DFT results

SnPb4Se2Te3 (space group R3m) by GGA-PBEsol -> average volume per atom 30.9 Å³ per atom
LaSi4Ti2 (space group I4/mmm), constrained to the LaTi2Ga4 lattice by HSE -> calculated energy band gap 0.00 eV
molybdenum triselenide (MoSe3) (space group P6_322) by GGA-PBEsol -> lowest ω_opt(Γ) (< 0 if imaginary) -69.29 cm-1
CoIrV (space group P6_3/mmc) by MACE-MPA-0 (machine-learned potential) -> E_f -0.36 eV per atom
ordered ZnS0.25Se0.5Te0.25 (space group R3m) by GGA-PBEsol -> density of electronic states g(E) within roughly 0.2 eV on either side of the Fermi level 0.194 states/eV per atom
Ba2PtCu (space group R3m) by r²SCAN -> basal-plane ρ_e-ph at 300 K 33.45 μΩ cm, phonon-limited resistivity along the c axis at 300 K 39.37 μΩ cm, electron-phonon coupling constant λ 0.351, conduction-electron mean free path at 300 K 6.243 nm
CuKO (space group I4/mmm) by r2SCAN+rVV10 -> average volume per atom 19.1 Å³ per atom; vs expt.: volume 19.82 Å³/atom (diffraction)
Pb4Cd2SeS3Te2 (space group Cm) by GGA-PBEsol -> bulk modulus K 58 GPa
TaVW2 (space group P2/m) by r²SCAN -> electrical resistivity at 300 K 9.6 μΩ cm
ordered Ge0.125Si0.875 (space group Pmm2), +3% uniaxial deformation along [001], cell otherwise fixed by Tersoff (force field) -> strain energy per atom 7.866 meV per atom, uniaxial stress (tension positive) 4.082 GPa
Pt3S8W (space group P-3m1) by SCAN+rVV10 -> E_f -0.55 eV per atom
CuHf3Ru2 (space group P4/mmm) by HSE -> calculated energy band gap 0.00 eV
Gd3NSc (space group Pm-3m) by TM -> calculated energy band gap 0.00 eV
ordered Ga0.25Al0.75Sb0.25As0.75 (space group R3m), uniaxially strained by -1.2% along [1-100] by GFN1-xTB (tight binding) -> lowest ω_opt(Γ) (< 0 if imaginary) 12.10 cm-1
BaO3P (space group Fm-3m) by LDA -> orientationally averaged effective hole mass (harmonic average) 0.778 m0
H2OSSe2Y2 (space group Pm) by r²SCAN (remark: doubtful: the cell and its end members may not have kept one structure) -> enthalpy of mixing ΔH_mix from the P21/m end members YHOSe and YHSSe 96.13 meV per atom
Ta2NbV3Mn6 (space group Cmmm), +3% biaxial strain in the (010) plane, other dimensions held by GGA-PBEsol -> lowest ω_opt(Γ) (< 0 if imaginary) 103.1 cm-1
Au2Ti5V (space group P-4m2) by r²SCAN -> average volume per atom 16.0 Å³ per atom
CuSn (space group Cmcm) by HSE (remark: doubtful: it includes the strain energy of another functional's geometry) -> E_f 0.04 eV per atom
ordered Sn1.5GeSi0.5N4 (space group R3m), under 3 GPa by GGA-PBEsol -> lowest ω_opt(Γ) (< 0 if imaginary) 90.43 cm-1, average lattice thermal conductivity at 300 K 22.80 W/(m·K), κ_L perpendicular to c at 300 K 21.62 W/(m·K), phonon thermal conductivity along the c-axis at 300 K 25.15 W/(m·K), directionally averaged lattice thermal conductivity at 300 K without isotope scattering 23.73 W/(m·K)
ordered Mg0.5Hg0.5Se0.5Te0.5 (space group R3m) by r²SCAN -> E_f -0.75 eV per atom
BiMoN3 (space group Cmcm), constrained to the YMoN3 lattice by HSE -> ⟨d_NN⟩ 1.905 Å, average distance from the Bi site to its 7 nearest neighbors 2.459 Å
Mg2Pb4S3Se3 (space group Cm) by HSE -> lowest ω_opt(Γ) (< 0 if imaginary) 37.86 cm-1
PbSiSn2 (space group C2), constrained to the Sn2GeSi lattice by MS0 -> density of electronic states g(E) within roughly 0.2 eV on either side of the Fermi level 0.019 states/eV per atom
NbTiVW (space group F-43m) by r²SCAN -> lowest ω_opt(Γ) (< 0 if imaginary) 163.6 cm-1
CuSiTe3 (space group R-3) by PBEsol+DMFT -> maximum long-time d-shell magnetic moment in the paramagnetic phase 0.006 μB, largest instantaneous d-shell magnetic moment 0.274 μB, m*/m_band 1.000
ordered InP0.8Sb0.2 (space group Imm2) by GGA-PBEsol -> bulk modulus K 60 GPa
MgRhZr2 (space group P4mm), under 1.5 GPa by HISS (remark: without LO-TO splitting) -> ω_max(Γ) 299 cm-1
gamma-trisilicon tetranitride, uniaxially strained by +4.5% along [111] by GGA-PBEsol -> lowest ω_opt(Γ) (< 0 if imaginary) 288.5 cm-1, average lattice thermal conductivity at 300 K 74.75 W/(m·K), κ_L perpendicular to c at 300 K 77.81 W/(m·K), phonon thermal conductivity along the c-axis at 300 K 68.63 W/(m·K), directionally averaged lattice thermal conductivity at 300 K without isotope scattering 76.30 W/(m·K); vs expt.: unstrained Si3N4 (P63/m): thermal conductivity 69 W/(m K) (in the basal plane, 300 K); unstrained Si3N4 (phase not stated): thermal conductivity 0.19 W/(cm K) (300 K); unstrained Si3N4 (β, P63/m): thermal conductivity 180 W/(m K) (along c, individual grain in sintered ceramic, thermoreflectance microscopy)
As5Ga4In2P (space group Pmm2) by AM05 (remark: doubtful: the gap is so narrow that the bands may be inverted) -> orientationally averaged effective hole mass (harmonic average) 0.052 m0
ordered Hf0.5Zr0.5Se1.5Te0.5 (space group P3m1), (0001) biaxial strain, ε_∥ = +2%, ε_⊥ = 0 by r2SCAN+rVV10 -> ⟨d_NN⟩ 2.732 Å, shortest bond length from Se to its first coordination sphere 2.675 Å, distance from Se to its farthest first-shell neighbor 2.717 Å
In3SbSe2 (space group Immm), at 0.5 GPa by LDA -> density of electronic states g(E) within roughly 0.2 eV on either side of the Fermi level 0.306 states/eV per atom